formula, space group, case, theory, remark, result, measured
trigonal Cd4Zn2S3Te3, P3m1, "Ga(Cd) defect (site 2 of 4), 1 in 12", PET-OMat-S (machine-learned potential), -, substitution energy 0.82 eV, -
tetragonal Hf3ZrMn2, P4/mmm, "V(Hf)^{0} defect (14-fold site), 24-atom cell", PBEsol, -, mean outward shift of the defect site's first shell of neighbours -0.008 Å; largest shift of a host atom 0.192 Å, -
cubic RuPtZnAl, F-43m, -, r2SCAN, -, density of states within about 0.4 eV of the Fermi level 0.304 states/eV per atom, -
TlSnCl3, P-1, "In substituting for Sn, 1 in 6", HSE06, doubtful, calculated widest gap near the Fermi level 1.165 eV, -
HfRu3C, Pm-3m, "F substituting for C, 1 in 8", r2SCAN, -, density of states within about 0.4 eV of the Fermi level 0.526 states/eV per atom, -
monoclinic ZrSSe, P2/m, "S(Se)^{0} defect, 24-atom cell, from the pure elements", HSE06+D3(BJ), doubtful: it includes the strain energy of another functional's geometry, formation energy -0.43 eV, -
CsYbI3, Pnma, "(001) surface, 12.5 Å film", r2SCAN, -, electron affinity 2.38 eV, -
(100) tetragonal Ag2CuSnSe4 surface, I-4, 14.7 Å film, GAM, -, density of states within about 0.2 eV of the Fermi level 0.584 states/eV per atom, -
LuScO3, Pnma, -, HSE06, -, volume 11.9 Å³ per atom, -
triclinic PbBiVO5, P-1, "Vac(V)^{0} defect, 32-atom cell, from the pure elements", BEEF-vdW, doubtful: it includes the strain energy of another functional's geometry, formation energy 13.46 eV, -
Ni4Al, -, "(001) film, about 7 Å thick, with Ga for the outermost Al", r2SCAN, -, calculated band gap 0.00 eV, -
HfSeTe, C2/m, "neutral H interstitial, 36-atom cell, from the pure elements", rVV10, -, formation energy 0.91 eV, -
rhombohedral AgInSe2, R-3m, "P(In) defect, 1 in 7", HSE06, doubtful: it includes the strain energy of another functional's geometry, substitution energy 1.73 eV, -
orthorhombic Al5P2Sb3, Imm2, -, PBEsol, -, formation energy -0.25 eV per atom, -
(001) tetragonal YNi4Sn6 surface, I-42m, 9.3 Å film, r²SCAN+rVV10, -, surface energy 0.80 J/m², -
hexagonal Na2TaVSe4, P-6m2, -, PBEsol, without LO-TO splitting, highest zone-center phonon 353 cm⁻¹, -
rhombohedral In4GaN5, R3m, "Sb(N) defect (site 5 of 5), 1 in 15", LC-ωPBE, -, calculated widest gap near the Fermi level 5.158 eV; calculated gap between filled and empty levels 5.158 eV, "Ga0.2In0.8N (alloy, P63mc): band gap 0.98 eV (film, 10 K, photoluminescence)"
Sr3CaZn2, -, "(110) slab, about 8 Å thick, with Ba for the outermost Ca", r2SCAN, -, calculated band gap 0.00 eV, -
(110) monoclinic Pt5Cu surface, C2/m, 5.3 Å film, r2SCAN, -, work function 5.52 eV, -
orthorhombic CdZn4S2Se3, Imm2, -, HSE06, -, lattice constant a 3.998 Å; lattice constant b 4.015 Å; lattice constant c 28.53 Å; density 4.894 g/cm³; mean distance to the nearest neighbour 2.428 Å; shortest distance between two atoms 2.378 Å, -
trigonal RbCdInCl6, P312, "Cl(i)^{0} defect, 27-atom cell, from the pure elements", AM05, doubtful: it includes the strain energy of another functional's geometry, formation energy 0.84 eV, -
Sn6GeSi3, P1, "neutral Si vacancy (next to 1 Ge and 3 Si), 30-atom cell, from the pure elements", LDA, doubtful: it includes the strain energy of another functional's geometry, formation energy 1.30 eV, -
Hf2CrN3, I4/mmm, -, PBEsol, without LO-TO splitting, highest zone-center phonon 733 cm⁻¹, -
monoclinic Cu3V2O8, P2_1/c, -, PBE0-1/3, not the ground state, calculated gap between filled and empty levels 4.538 eV; largest spin moment on one atom 0.783 μB, -
rhombohedral Al2B2P3Sb, R3m, -, PBEsol, -, lowest optical phonon at the zone centre (negative if imaginary) 74.77 cm⁻¹, -
tetragonal Au12AgZn3, P4/mmm, -, r²SCAN+rVV10, -, density of states within about 0.4 eV of the Fermi level 0.276 states/eV per atom, -
Ru2IrSi3, P4/mmm, "(101) surface, 11.2 Å film", PBEsol, -, density of states within about 0.2 eV of the Fermi level 0.340 states/eV per atom, -
(100) orthorhombic Sr3SeTe2 surface, Immm, 9.1 Å film, HSE06, -, calculated band gap 2.60 eV, -
rhombohedral CdCN2, R-3m, "Mn(Cd) defect, 6.25% Mn", HSE06, -, calculated widest gap near the Fermi level 3.355 eV; calculated gap between filled and empty levels 3.355 eV; net spin moment of the cell 5 μB; largest spin moment on one atom 4.495 μB, -
(100) orthorhombic BeCdSe2 surface, Pmn2_1, 7.8 Å film, HISS, -, calculated band gap 3.53 eV, -
cubic Mg6AlO8, Fm-3m, "V(O)^{0} defect (5-fold site), 60-atom cell", r2SCAN, -, density of states within about 0.4 eV of the Fermi level 0.475 states/eV per atom, -
orthorhombic Mg2CdZnTe4, Amm2, -, HSE06, -, lattice constant a 4.524 Å; lattice constant b 9.071 Å; lattice constant c 12.84 Å, -